KBiZr2O6 [R3]
functional: optB88-vdW
atomic volume: 14.5 Å^3/atom

orthorhombic MnCo [Pnma]
functional: HSE06 hybrid DFT
atomic volume: 9.9 Å^3/atom

monoclinic tin(IV) oxide (SnO2) [C2/m]
functional: DFT (PBEsol)
atomic volume: 12.9 Å^3/atom
expt.: SnO2 (P42/mnm): volume = 11.91 Å³/atom (diffraction)

infinite-layer NiLaO2
functional: r2SCAN meta-GGA
remark: doubtful
atomic volume: 13.1 Å^3/atom

Na2NbVS4 [P-6m2]
functional: r2SCAN meta-GGA
atomic volume: 17.2 Å^3/atom

GdAu2Ge2 [I4/mmm]
functional: DFT (PBEsol)
atomic volume: 19.5 Å^3/atom

trigonal Al4Ga2N5P [P3m1]
functional: PET-OMat-S (machine-learned potential)
atomic volume: 12.3 Å^3/atom

spinel nickel orthogermanate, under uniaxial strain of -1.5% in the [110] direction
functional: HSE06 hybrid DFT
atomic volume: 9.9 Å^3/atom